Compound & Symmetry & Case & Functional & Remark & Result & experiment \\
\hline
RbC9 & P63/mmc & - & r2SCAN meta-GGA & - & formation energy -0.04 eV per atom & - \\
Zr$_{2}$Si$_{2}$SbTe & P2$_{1}$/m, monoclinic & - & r2SCAN meta-GGA & - & magnetic moment 0.00 μB per atom & - \\
Ac$_{4}$FeAl$_{3}$O$_{12}$ & Im$\bar{3}$m, cubic & ion: H, by: interstitial, directions: 3 & r2SCAN+U (on a learned potential's structures, which DFT didn't relax again where its forces were small, with any size correction from that potential's own relaxations) & here with no correction for the supercell's size & migration barrier for interstitial H in all three directions 0.22 eV & - \\
Ba$_{2}$CdTeO$_{6}$ (101) surface & I4/m, tetragonal & against: water & HSE06, as a correction to r2SCAN+rVV10 & about 1.7 eV more on a face of like energy & ionisation energy by HSE06 5.41 eV; electron affinity by HSE06 2.39 eV & - \\
CaPaF$_{6}$ (100) surface & Fm$\bar{3}$m, cubic & - & r2SCAN meta-GGA & - & ionization energy 4.20 eV & - \\
spinel CoFe2O4 & Fd-3m & - & r2SCAN+U & - & bulk modulus 183 GPa & bulk modulus = 185.7 GPa (single crystal, from measured single-crystal elastic constants) \\
SbTeSe$_{4}$ & P2/m, monoclinic & - & r2SCAN+D4 & - & formation energy -0.08 eV per atom & - \\
Cd$_{3}$ZnBe$_{2}$S$_{6}$ & I$\bar{4}$2d, tetragonal & - & r2SCAN+rVV10 & - & shear modulus 31 GPa; Young's modulus 81 GPa & - \\
SrPo & Fm-3m & interstitial H & the study of a defect (r2SCAN, against HSE06's band edges) & - & defect's formation energy in mid-gap, under the growth that favours it 1.97 eV & - \\
MgAl$_{3}$PTe$_{4}$ & P1, triclinic & - & evGW0 & - & theoretical band gap 3.16 eV & - \\
Ti$_{2}$Pd$_{10}$AgAu$_{5}$In$_{2}$ & C2/m, monoclinic & - & r2SCAN meta-GGA & - & shear modulus 48 GPa; Young's modulus 132 GPa & - \\
MnCo$_{2}$ & I4/mmm, tetragonal & - & r2SCAN meta-GGA & - & density 8.13 g/cm³; energy above competing phases 13 meV/atom; cohesive energy 4.37 eV/atom; states at Fermi level 0.34 per eV per atom & - \\
La$_{2}$SnSb$_{2}$Te$_{3}$ (001) surface & P4/nmm, tetragonal & slab: large & BEEF-vdW, on RPBE's structures & relaxed again to a volume 9% larger than its try's & adsorption energy of O by BEEF-vdW 0.54 eV & - \\
Zr$_{2}$B$_{3}$ & Cmcm, orthorhombic & - & r2SCAN meta-GGA & - & formation energy -0.93 eV per atom & - \\
Sc5Zr2B13 & Pm & (31-1) surface & r2SCAN meta-GGA & - & surface energy 2.27 J/m² & - \\
Ba$_{6}$Sn$_{5}$O$_{16}$ & I4/mmm, tetragonal & - & r2SCAN meta-GGA & - & formation energy -2.50 eV per atom & - \\
CuAu7(SeO3)8 & P1 & - & HSE06 hybrid DFT & - & theoretical band gap with spin-orbit coupling 1.26 eV & - \\
LuBiAsCl$_{3}$ & P$\bar{3}$, trigonal & interstitial hydrogen & a hydrogen-like model (on r2SCAN+rVV10's band mass) & a hydrogen-like estimate & defect's acceptor level, above the valence-band top 0.13 eV; defect's deepest level, from the nearer band edge 0.13 eV & - \\
Al$_{2}$Cr$_{3}$N$_{6}$ & P6$_{3}$22, hexagonal & - & r2SCAN meta-GGA & - & magnetic moment 0.00 μB per atom & - \\
La$_{2}$Si$_{2}$O$_{7}$ & P2$_{1}$/m, monoclinic & - & r2SCAN meta-GGA & - & volume 14.8 Å³ per atom & La2Si2O7 (P-1): volume = 13.17 Å³/atom (diffraction) \\
CdUO4 & P21/c & - & r2SCANh & - & formation energy -2.69 eV per atom & - \\
KBa$_{3}$Sr$_{4}$Ir$_{4}$Ta$_{4}$O$_{24}$ & P$\bar{4}$3m, cubic & neutral vacancy on the oxygen sublattice, O-rich growth conditions & r2SCAN meta-GGA & - & formation energy 4.22 eV & - \\
Zn2SnSiP4 & I-4 & (110) surface & r2SCAN meta-GGA & - & surface energy 0.89 J/m² & - \\
CaAs$_{2}$O$_{6}$ & P$\bar{3}$1m, trigonal & - & r2SCAN+rVV10 & - & density 4.64 g/cm³; energy above competing phases -84 meV/atom; cohesive energy 4.83 eV/atom & - \\